Computed values

1. Mg4ZnO5 in R-3m: HSE06 computed energy band gap 5.28 eV
2. PbHg$_{3}$ZnS$_{5}$ in R3m: HSE06 computed energy band gap 0.95 eV
3. Sr$_{4}$Sb$_{2}$O in I4mm, -1% uniaxial strain along [001]: MN12-SX computed E$_{g}$^dir 1.739 eV
4. AlBN$_{2}$ in Pmn2$_{1}$, -1.5% biaxial strain in the (001) plane: BEEF-vdW E$_{strain}$ 7.105 meV per atom, half-trace of the in-plane stress tensor (compression negative) -9.270 GPa
5. LiAuGe$_{2}$ in P-6m2: mBJ+SOC computed energy band gap 0.17 eV
6. tetragonal BaWO$_{4}$, -2% biaxial strain in the (001) plane: PET-MAD-S 1.6 (machine-learned potential) average volume per atom 16.5 Å³ per atom
7. NaLaTe2 in R-3m: optB88-vdW bulk modulus 34 GPa
8. In$_{6}$N$_{2}$P$_{2}$SbAs in P1: PET-MAD-S 1.6 (machine-learned potential) bulk modulus 74 GPa
9. Ag$_{2}$CuAsO$_{4}$ in P1: GAM (remark: doubtful: the gap is so narrow that the bands may be inverted) hole conductivity effective mass (directional harmonic mean) 2.738 m_e
10. tetragonal perovskite BaTiO$_{3}$: PBEsol average volume per atom 12.7 Å³ per atom [observed: volume 12.81 Å³/atom (298 K, diffraction)]
11. TiV4W in F-43m, +1% biaxial strain in the (001) plane: r2SCAN average volume per atom 14.4 Å³ per atom
12. wurtzite SiC: rev-vdW-DF2 average volume per atom 10.5 Å³ per atom [observed: volume 10.34 Å³/atom (diffraction)]
13. WNbMo6 in Amm2: sX-LDA computed energy band gap 0.00 eV
14. Cs$_{2}$AlH$_{5}$ in P4/mmm: WC computed E$_{g}$^dir 2.812 eV
15. LiVS$_{3}$ in Cm: PBEsol+U (remark: doubtful) effective mass of electrons 1.56 m_e
16. CaCu$_{3}$B in P4mm: r2SCAN (remark: without LO-TO splitting) top zone-centre optical mode 491 1/cm
17. CdHg$_{2}$MnS$_{4}$ in Cm: r2SCAN (remark: not the ground state) average volume per atom 24.8 Å³ per atom
18. CuC$_{2}$N$_{2}$Se$_{2}$ in P-1, on the lattice of CuC2N2S2: r2SCAN+D4 highest spin moment of any atom 0.498 Bohr magnetons
19. BaSrMgP$_{2}$ in Cmc2$_{1}$: PBEsol min. optical phonon freq. at Γ (imag. as negative) 65.33 1/cm
20. Ba$_{2}$As in Fm-3m: r2SCAN length of lattice vector a 7.849 Å, density ρ 4.803 g/cm3, average nearest-neighbour interatomic distance 3.399 Å
21. PtAu3 in C2/m: LDA (remark: doubtful: it includes the strain energy of another functional's geometry) E$_{f}$ 0.05 eV/atom
22. SrAl$_{2}$C$_{2}$ in P-3m1: PBEsol (remark: doubtful) low-frequency dielectric constant 22.6
23. LiLaYC3O9F in P3m1: r2SCAN maximum zone-centre vibrational frequency of the computational cell 1501 1/cm
24. layered antiperovskite Li$_{7}$O$_{2}$Br$_{3}$ in I4/mmm: HSE06+BSE binding energy of the lowest zero-momentum exciton 0.605 eV, energy of the lowest optically active exciton 5.658 eV, 589 nm refractive index with excitonic contributions included 2.008
25. LuZrTi$_{2}$P$_{2}$ in I4mm: PET-OMat-S (machine-learned potential) bulk modulus 125 GPa
26. arsenopyrite-type IrN$_{2}$, +0.75% uniaxial strain along [100]: HSE06 length of lattice vector a 4.837 Å, b lattice parameter 4.867 Å, c-axis lattice parameter 4.841 Å, density ρ 13.51 g/cm3, average nearest-neighbour interatomic distance 1.620 Å, shortest center-to-vertex distance in the N coordination polyhedron 1.416 Å
27. C2HgN2S2 in C2/m, at 1 GPa: PET-OMAD-S+D3(BJ) (machine-learned potential) (remark: without LO-TO splitting) top zone-centre optical mode 2092 1/cm [observed: C2HgN2S2 (C2/m) at ambient pressure: highest zone-centre phonon 2112 cm⁻¹ (Raman spectroscopy)]
28. SrPtGa$_{2}$ in R-3m: PBEsol Θ$_{D}$ (elastic) 231.6 K
29. Ba2Mg in I4/mmm: PET-MAD-S 1.6 (machine-learned potential) Hill shear modulus 8.38 GPa, Young's modulus (Voigt–Reuss–Hill average) 20.32 GPa, C11 22.05 GPa, C12 6.68 GPa, C13 8.33 GPa, C33 16.08 GPa
30. B$_{2}$PN in I-42d: r2SCAN E$_{f}$ -0.49 eV/atom
31. monoclinic Ag2In2SSeTe2 in C2: MS-PBEl E$_{f}$ -0.31 eV/atom
32. Y$_{2}$PdAg in Fm-3m: BEEF-vdW computed energy band gap 0.00 eV